| crystal | space group | experiment | method | remark | result |
|---|---|---|---|---|---|
| TiFeGe | No. 62 | - | r²SCAN | - | G 79 GPa; Young modulus 199 GPa |
| Sr3Ca5Ni | No. 156 | - | r²SCAN | - | ΔH_f 0.00 eV/atom |
| BaSrCeFeO6 | I-4m2 | - | r²SCAN | - | maximum local magnetic moment 3.08 μB; saturation magnetic polarisation J_s 0.00 T; energy advantage of parallel spin alignment over the best alternative arrangement -10 meV per magnetic atom |
| PrCo2Ni3 | No. 51 | - | r²SCAN | - | atomic volume 14.2 Å^3/atom |
| Tl2SrTa2O7 | No. 12 | - | r²SCAN+rVV10 | - | K_0 92 GPa |
| α-magnesium bismuthide | No. 164 | shear modulus = 13.4 GPa (resonant ultrasound spectroscopy), Young's modulus = 36 GPa (by resonant ultrasound spectroscopy) | GGA-PBE | - | G 14 GPa; Young modulus 38 GPa |
| HfMnFe | No. 74 | - | r²SCAN | - | atomic volume 14.6 Å^3/atom |
| Rh2F13 | P-1 | - | r²SCAN | - | crystal density 3.51 g cm⁻³; energy relative to competing phases 52 meV per atom; cohesive energy E_c 2.77 eV/atom |
| CrIrP | No. 189 | - | GGA-PBE | - | crystal density 11.21 g cm⁻³; energy relative to competing phases 71 meV per atom; cohesive energy E_c 5.38 eV/atom; density of states at the Fermi level 0.54 per eV per atom |
| Y2BeB2O7 | No. 113 | - | HSE | - | calculated smallest direct gap 7.16 eV; crystal density 4.61 g cm⁻³; energy relative to competing phases 22 meV per atom |
| KMn4NCl6 | No. 6 | - | r²SCAN+U | - | crystal density 2.72 g cm⁻³; energy relative to competing phases 32 meV per atom |
| DyPtAl | No. 189 | - | GGA-PBE | 4f moments left out | net magnetic moment μ 0.00 μB/atom |
| GdYCo4B4 | No. 123 | - | r²SCAN | - | maximum local magnetic moment 7.04 μB; saturation magnetic polarisation J_s 0.00 T; absolute value of the spin polarization at E_F 0.0 %; energy advantage of parallel spin alignment over the best alternative arrangement 0.0 meV per magnetic atom |
| BaSi2S5 | No. 5 | - | HSE | - | calculated VBM–CBM gap 3.63 eV |
| Al3PSe3 | No. 6 | - | a fit to the RPA's screening (on r²SCAN's bands) | - | screening parameter μ 1.19 Å⁻¹ |
| P2S6Br2 | No. 41 | - | r²SCAN+D4 | - | ΔH_f -0.19 eV/atom |